We ran r²SCAN on RbOH·3H₂O (Pm, monoclinic) and found that its volume is 9.1 Å³/atom.

We ran HSE06+D3 on HfSnO₄ (I4₁/a, tetragonal) and found that its volume is 11.0 Å³/atom.

When RbSnF₃ (P6₃mc, hexagonal) is calculated with PBEsol, the volume is 28.1 Å³/atom. In experiments on RbSnF3 (P21/c), the volume is 20.64 Å³/atom (296 K, diffraction).

When Cs₂CdSn (Cmcm, orthorhombic) is calculated with r2SCAN+rVV10, the volume is 44.9 Å³/atom.

We ran PBE on Cu2MoSe4 (I-42m) and found that its volume is 26.6 Å³/atom.

We ran r2SCAN+U on BeNiF₅ (P1, triclinic) and found that its volume is 10.2 Å³/atom.

When La₄LuS₄Cl (I4/m, tetragonal) is calculated with r²SCAN, the volume is 24.3 Å³/atom.

When NbWOsB (Cmc2₁, orthorhombic) is calculated with r²SCAN, the volume is 13.3 Å³/atom.

When RbCdBi (P6₃/mmc, hexagonal) is calculated with r²SCAN, the volume is 40.0 Å³/atom.

When Ta₈GeTe (P4/nmm, tetragonal) is calculated with PBE, the volume is 19.3 Å³/atom.

When MnVO₃F₃ (R3, rhombohedral) is calculated with PBEsol, the volume is 11.2 Å³/atom.

When Mg₄FeH₆ (Cmmm, orthorhombic) is calculated with r²SCAN, the volume is 9.6 Å³/atom.